DFT results

At the r2SCAN meta-GGA level, Ti4C2AsSe (P-6m2) shows a V/N of 13 Å³/atom. According to DFT-LDA, cubic PbF2 has a V/N of 16 Å³/atom. In the lab, PbF2 (Fm-3m) shows a volume of 17.38 Å³/atom (diffraction).